First-principles data

With DFT (PBEsol), we obtain for titanium(III) orthophosphate (Cmcm) (-1% (010) biaxial strain) a volume per atom of 10.6 A^3/atom. Experimentally, unstrained TiPO4 (Cmcm) has a volume of 11.09 Å³/atom (diffraction). With DFT (r2SCAN), we obtain for CN2Ti3 (C2/m) (C2/m configuration) a density of 5.222 g/cm3, a mean nearest-neighbour distance of 2.118 Å, an a-axis length of 5.226 Å, a lattice parameter b of 9.051 Å, a lattice constant c of 5.238 Å and an angle between the a and c axes of the conventional cell of 109.5 degrees. Calculations on K2NiF4-type distrontium stannate (I4/mmm) (+2.4% (100) biaxial strain) with rigid-ion Morse (force field) yield a lowest Γ-point phonon frequency excluding acoustic modes (imaginary reported as negative) of 81.71 cm-1. With PET-MAD-S 1.6 (machine-learned potential), we obtain for L12 Rh3Ta (Pm-3m) a bulk modulus K of 240 GPa. Calculations on antiperovskite Cr3GaN (Pm-3m) (-1.2% (001) biaxial strain) with SevenNet-0 (machine-learned potential) yield a lowest Γ-point phonon frequency excluding acoustic modes (imaginary reported as negative) of 51.96 cm-1. With DFT (PBE), we obtain for ClFRb2 (Pma2) (uniaxially strained by -1% along [100]) an a-axis length of 6.237 Å, a lattice parameter b of 6.443 Å, a lattice constant c of 6.539 Å, a density of 2.848 g/cm3, a mean nearest-neighbour distance of 2.847 Å and a minimum distance from Cl to its nearest neighbors of 3.138 Å. With DFT (PBE), we obtain for GeSi3Ti3Zr (Pm) (biaxially strained by +1.5% in the (010) plane, cell otherwise fixed) a DOS near EF (about ±0.2 eV) of 0.321 states/eV per atom, an energy relative to the unstrained structure of 7.028 meV per atom and an avg. in-plane stress (+ = tension) of 4.443 GPa. Calculations on Al2As3In2P (Pmm2) with DFT (r2SCAN) yield a relative energy E_rel (reference: Fmm2 ordering) of 0.178 meV per atom. Calculations on Nb2WMoS8 (niobium tungsten molybdenum sulfide) (Pmm2) with DFT (r2SCAN) (remark: doubtful: it includes the strain energy of another functional's geometry) yield a formation energy from the elements of -1.06 eV atom⁻¹. Calculations on the Ag-Sn compound Ag3Sn (Pm-3m) (in the Pt3Sn lattice) with MACE-MPA-0 (machine-learned potential) (remark: without LO-TO splitting) yield a highest phonon wavenumber at q = 0 (without LO–TO splitting) of 195 cm-1. With DFT (PBEsol), we obtain for SnSi3O8 (C2/m) a formation energy from the elements of -2.47 eV atom⁻¹. With B3LYP, we obtain for Cr2I2OS (Pmm2) (pressure: 1 GPa) a net spin moment of 1.00 μ_B/atom. With PET-OMat-S (machine-learned potential), we obtain for Ge2Ni3PtSi2 (Pm) (+0.5% (100) biaxial strain) a volume per atom of 13.8 A^3/atom. With DFT (PBEsol), we obtain for NbFeSb (F-43m) a VRH shear modulus G of 87.32 GPa, a VRH-averaged elastic modulus E of 226.2 GPa, an elastic modulus C11 of 342.0 GPa, an elastic modulus C12 of 105.4 GPa and an elastic modulus C44 of 71.13 GPa. With DFT (PBEsol), we obtain for ScCu2AlO4 (scandium copper aluminum oxide) (P-3m1) a volume per atom of 11.3 A^3/atom. Calculations on TaTiRu2 (P4/mmm) (+4.5% shear strain between [110] and [001]) with DFT (PBEsol) (remark: doubtful) yield a DOS near EF (about ±0.2 eV) of 0.854 states/eV per atom. Calculations on Hf2N2Te (P-3m1) with DFT (PBEsol) yield a lowest Γ-point phonon frequency excluding acoustic modes (imaginary reported as negative) of 95.97 cm-1. Calculations on Ge2S3Se (P3m1) with PBE+D3(BJ) yield an elastic modulus C44 of 10.99 GPa. With DFT (r2SCAN), we obtain for TaNbN2 (tantalum niobium nitride) (Cm) a DOS near EF (about ±0.4 eV) of 0.506 states/eV per atom. With LAK, we obtain for the Fe-Pt-Ni compound FePtNi2 (Pmm2) (uniaxially strained by +0.75% along [100]) a DOS near EF (about ±0.4 eV) of 0.527 states/eV per atom, a DOS spin polarization near EF of -52.56 % and a maximum site-projected spin moment of 3.432 μ_B. With SevenNet-l3i5 (machine-learned potential), we obtain for MnRuAs (manganese ruthenium arsenide) (P-62m) (-1.5% (0001) biaxial strain) a volume per atom of 14.7 A^3/atom. In experiments on unstrained MnRuAs (P-62m), the volume is 14.76 Å³/atom (diffraction). Calculations on wurtzite zinc(II) selenide (pressure: 2 GPa) with DFT (r2SCAN) yield a hole effective mass mh* harmonically averaged over directions of 0.347 m0. When ZnSe (F-43m) at ambient pressure is measured, the hole mass is 0.6 m_e (density-of-states). With LAK, we obtain for OSc2SeTe (Cm) (remark: doubtful: it includes the strain energy of another functional's geometry) a relative energy E_rel (reference: R3m ordering) of -52.98 meV per atom. With PBE0@PBE, we obtain for SiGe5 (P21) a calculated band gap of 1.66 eV.